Computed values

crystal & symmetry & system & theory & result & measured \\
\hline
Zr2TiNiSi4 & Pm & - & PET-OMat-S (machine-learned potential) & V/N 15.6 Å³ per atom & - \\
GaY$_{3}$N$_{4}$ & #166 & - & SevenNet-0 (machine-learned potential) & formation enthalpy -1.25 eV per atom & - \\
CuCo2Ni & I4/mmm & - & DFT (PBE) & c-axis Drude plasma frequency 6.067 eV; orientationally averaged ρλ figure of merit 6.632 10⁻¹⁶ Ω m²; product of resistivity and electron mean free path in the ab plane 6.460 10⁻¹⁶ Ω m²; ρλ along the c-axis 7.004 10⁻¹⁶ Ω m² & - \\
PbGe5 & P21 & +2% biaxial strain in the (001) plane, other dimensions held & SevenNet-l3i5 (machine-learned potential) & strain energy 5.884 meV/atom; average in-plane stress (σ$_{xx}$ + σ$_{yy}$)/2 (tensile > 0) 1.581 GPa & - \\
In2GaP3 & Imm2 & -2.4% uniaxial strain along [001], other dimensions held & PET-OMat-S (machine-learned potential) & minimum optical phonon frequency ω$_{min}$ at the Γ point (imaginary modes negative) 65.01 cm⁻¹ & - \\
Pd$_{3}$Rb$_{2}$Te$_{4}$ & #70 & - & MACE-MPA-0 (machine-learned potential) & G$_{Hill}$ 5.85 GPa; modulus of elasticity (Hill average) 15.84 GPa; Poisson's ratio ν$_{H}$ in the Hill approximation 0.355; longitudinal acoustic velocity (polycrystalline average) 2.123 km s⁻¹; S-wave velocity of the polycrystalline material 1.006 km s⁻¹; Debye temperature (elastic) 106.2 K & - \\
ordered CuS$_{0.5}$Se$_{0.5}$ & #156 & biaxially strained by -2.25% in the (0001) plane & BLYP & density of states within about 0.4 eV of the Fermi energy 0.380 states/eV per atom; strain energy 8.085 meV/atom; average in-plane stress (σ$_{xx}$ + σ$_{yy}$)/2 (tensile > 0) -2.883 GPa & - \\
Al$_{2}$GaAs$_{3}$ & #44 & external pressure of 6 GPa & DFT (LDA) & calculated minimum direct energy gap 1.565 eV & - \\
Mg4STe3 & P-4m2 & +0.75% biaxial strain in the (001) plane & PET-OMat-S (machine-learned potential) & minimum optical phonon frequency ω$_{min}$ at the Γ point (imaginary modes negative) 44.66 cm⁻¹ & - \\
MnCdS$_{2}$ & #12 & (001)-plane biaxial strain: +3%, cell clamped out of plane & PET-OMat-S (machine-learned potential) & strain energy 17.13 meV/atom; average in-plane stress (σ$_{xx}$ + σ$_{yy}$)/2 (tensile > 0) 4.476 GPa & - \\
Ga$_{9}$Ni$_{3}$La$_{2}$ & #63 & - & DFT (PBE) & V/N 17.3 Å³ per atom & - \\
CsPbClBr2 & P4/mmm & at 1 GPa & hybrid DFT (HSE06) & calculated bandgap energy 2.38 eV & CsPbClBr2 (alloy, Pnma) at ambient pressure: band gap 2.59 eV \\